crystal; symmetry; case; theory; remark; work function [eV]; experiment
AlPt3Mg2 (010) surface; Cmmm; 12.3-Å-thick slab; LDA; -; 4.58; -
Pb2U (100) surface; Cmmm; 9.0-Å-thick slab; PBEsol; -; 3.89; -
Hf2TaNbGe2; Immm; (001) surface, 7.3 Å film; r2SCAN+SOC; -; 3.25; -
Ta2Si (100) surface; Pnma; 13.4-Å-thick slab; HSE06; -; 3.71; -
NbZr2CN2 (001) surface; I4/mmm; 13.7-Å-thick slab; HSE06; -; 2.22; -
ZrAg2In; P4mm; (110) surface, 9.0 Å film; MS-PBEl; -; 3.92; -
PdSr3Ba2 (010) surface; Immm; 11.9-Å-thick slab; PBEsol; -; 2.52; -
AlCu2; -; thin (001)-oriented layer, approximately 8 Å in thickness, {0001}-oriented in the parent hexagonal frame, titanium in place of the outermost aluminum; PBEsol; -; 4.58; -
Pt2Ni8Ga; C2/m; (100) surface, 12.3 Å film; PBEsol; -; 5.03; -
Sn6Cu4AuCo (100) surface; C2/m; 6.2-Å-thick slab; HSE12; -; 4.42; -
Al6NbTi (010) surface; C2/m; 9.5-Å-thick slab; r2SCAN; -; 4.41; -
PtY5Te4 (110) surface; I4/mmm; 8.9-Å-thick slab; BEEF-vdW; -; 3.38; -
orthorhombic NiGe (001) surface; -; 5.7-Å-thick slab; LDA; -; 4.35; -
Mo6V (0001) surface; R-3m; 12.6-Å-thick slab; r2SCAN+SOC; -; 3.98; -
PtS2; -; Fe substituting for Pt in a sheet, 25% Fe; HSE06; doubtful; 6.22; -
GaPdSc; -; thin (001)-oriented layer, ~8 Å thick; HSE06; -; 4.30; -
Al4Cu3Ir4Mo (100) surface; C2; 8.1-Å-thick slab; vdW-DF; -; 4.47; -
ZnCuHf (11-20) surface; P-6m2; 8.6-Å-thick slab; PBEsol; -; 4.57; -
Ti5Sb3; -; thin (101)-oriented layer, thickness ≈ 7 Å, Hf substituted for the outermost Ti; mBEEF; -; 3.89; -
MnLaSi (100) surface; P4/nmm; 4.0-Å-thick slab; PBEsol; -; 2.95; MnLaSi (P4/nmm): work function 3.2 eV
W2Nb5Ta (100) surface; I4/mmm; 6.9-Å-thick slab; HISS; -; 4.85; -
Al3Ag4 (110) surface; C2/m; 8.3-Å-thick slab; optB86b-vdW; -; 4.40; -
NiV2S4; C2/m; (001) surface, 15.6 Å film; HSE06; -; 5.38; -
In2Ir2Sr (100) surface; P4/nmm; 9.0-Å-thick slab; PBEsol; -; 3.99; -
AuZr3C (110) surface; Cmcm; 9.7-Å-thick slab; PBEsol; -; 3.17; -
Al4NiSc (110) surface; P2_1/m; 7.6-Å-thick slab; HSE06; -; 4.08; -
Ga3RuCa2 (10-10) surface; P6_3/mmc; 9.5-Å-thick slab; PBEsol; -; 2.75; -
Al2CuNi2 (11-20) surface; R3m; 6.7-Å-thick slab; PBEsol; -; 4.46; -
CuPt2SrSi2; -; thin (10-10)-oriented layer, approximately 11 Å thick, indexed in the ordered unit cell, with Co on the outermost Pt sites; PBEsol; -; 4.35; -
CuCo2Nb (110) surface; Fm-3m; 6.1-Å-thick slab; r2SCAN; -; 4.65; -
YMnPdSi2; -; (100) film, about 8 Å thick; SOGGA; -; 4.15; -
GaZn2Hf2 (110) surface; Cmmm; 8.0-Å-thick slab; r2SCAN+SOC; -; 3.82; -